First-principles data

Task: estimate the PBEsol result for tetragonal manganese indium zinc nitride Mn6InZnN2 (space group P4/mmm).
Answer: DOS within ~0.2 eV of E_F 0.803 states/eV per atom, spin polarization around the Fermi energy -23.04 % and largest local magnetic moment (spin contribution) 1.199 μ_B
When Mn6InZnN2 (alloy, Pm-3m) is measured, the ordered moment is 2.49 μB (for Mn, 10 K, neutron powder diffraction).

Q: What does AM05 give for δ′-niobium nitride?
A: The DOS within ~0.2 eV of E_F is 0.205 states/eV per atom.